DFT results

In$_{8}$N$_{3}$As$_{4}$P (space group P3m1, no. 156); PET-OMAD-S (machine-learned potential); volume: 23 Å³/atom
VMo2C2 (space group R-3m); DFT-r2SCAN; volume: 11 Å³/atom
ZnBa$_{2}$O$_{3}$ (space group P$\bar{3}$m1, no. 164); rigid-ion Morse (force field) (remark: doubtful: it relaxed to a cell whose proportions differ from the given one's by over 8%); volume: 16 Å³/atom; vs observed: ZnBa2O3 (C2/c): volume 17.36 Å³/atom (diffraction)
Pt$_{3}$Cr (space group I4/mmm, no. 139); SevenNet-l3i5 (machine-learned potential); volume: 15 Å³/atom; vs observed: Pt3Cr (Pm-3m): volume 14.52 Å³/atom (diffraction)
AuIn2 (space group Fm-3m); HISS+SOC; volume: 23 Å³/atom; vs observed: volume 22.91 Å³/atom (diffraction)
Tl4MnSnF12 (space group R-3m); SevenNet-0 (machine-learned potential); volume: 19 Å³/atom
CrMo$_{2}$Zr$_{2}$C$_{5}$ (space group R3m, no. 160), -2% [0001] uniaxial strain; DFT-PBEsol; volume: 11 Å³/atom
Fe2Pd3Pt2Ni (space group Pmm2); DFT-PBEsol; volume: 14 Å³/atom
FeLu$_{2}$O$_{4}$ (space group I4/mmm, no. 139); SevenNet-l3i5 (machine-learned potential); volume: 12 Å³/atom
mu-Co$_{6}$Nb$_{7}$, +2% [1$\bar{1}$00] uniaxial strain; DFT-r2SCAN; volume: 14 Å³/atom
GaIn$_{3}$As$_{3}$P (space group P4/mmm, no. 123), +2.4% isotropic strain within the (001) plane; MACE-MPA-0 (machine-learned potential); volume: 23 Å³/atom
LaScPd2InGa (space group Cm); SevenNet-0 (machine-learned potential); volume: 22 Å³/atom
GaB2NAs2 (space group P3m1); DFT (LDA); volume: 13 Å³/atom
AlB2-type niobium diboride (space group P6/mmm, no. 191), +2.4% isotropic strain within the (10$\bar{1}$0) plane; DFT-r2SCAN; volume: 10 Å³/atom
AgCuTeO4 (space group I-4); DFT-r2SCAN; volume: 15 Å³/atom
Sc$_{3}$CAs (space group Cmcm, no. 63); r2SCAN+SOC; volume: 17 Å³/atom
C8H14O6S2 (space group P-1); r2SCAN+D3(BJ)-ATM; volume: 9 Å³/atom; vs observed: volume 9.25 Å³/atom (120 K, diffraction)
Co$_{3}$FeSc$_{2}$ (space group R$\bar{3}$m, no. 166), -1.6% isotropic strain within the (0001) plane; DFT-PBEsol; volume: 13 Å³/atom
Sn$_{2}$TaS$_{4}$Se$_{2}$ (space group C2/m, no. 12); rev-vdW-DF2; volume: 23 Å³/atom
HfCo6Ge6 (space group P6/mmm), -1.6% biaxial strain in the (10-10) plane; PET-MAD-S 1.6 (machine-learned potential); volume: 12 Å³/atom
PtSn$_{2}$ZrSe$_{8}$ (space group P2/m, no. 10); PET-OMat-S+D3(BJ) (machine-learned potential); volume: 24 Å³/atom
Sr2Ge3Se8 (space group C2/m); DFT (LDA); volume: 26 Å³/atom
SrMoS4 (space group I41/amd); DFT-HSE06; volume: 29 Å³/atom
MoW$_{5}$Ta (space group Fmm2, no. 42), -1.5% isotropic strain within the (001) plane; EAM (force field); volume: 16 Å³/atom
Ag$_{2}$P$_{2}$S$_{7}$ (space group C2/m, no. 12); MACE-MPA-0 (machine-learned potential); volume: 24 Å³/atom
GaFeMn$_{2}$N (space group P4/mmm, no. 123); PET-OMat-S (machine-learned potential) (remark: doubtful: it relaxed to a cell whose proportions differ from the given one's by over 8%); volume: 11 Å³/atom
Pt3Zn2Sn (space group P-3m1); DFT-PBEsol; volume: 15 Å³/atom
C10H8Br2Cl2As2Pt (space group P-1); rVV10; volume: 14 Å³/atom
Ba4SbTe2I (space group Fmmm); DFT-HSE06; volume: 44 Å³/atom
Al$_{8}$Nb (space group I4/mmm, no. 139); HISS; volume: 16 Å³/atom
NiAs-type AlAs (space group P63/mmc); mBEEF; volume: 18 Å³/atom; vs observed: AlAs (F-43m): volume 22.67 Å³/atom (diffraction)
MnNi5Cu6 (space group Immm), at 3 GPa; MACE-MPA-0 (machine-learned potential); volume: 11 Å³/atom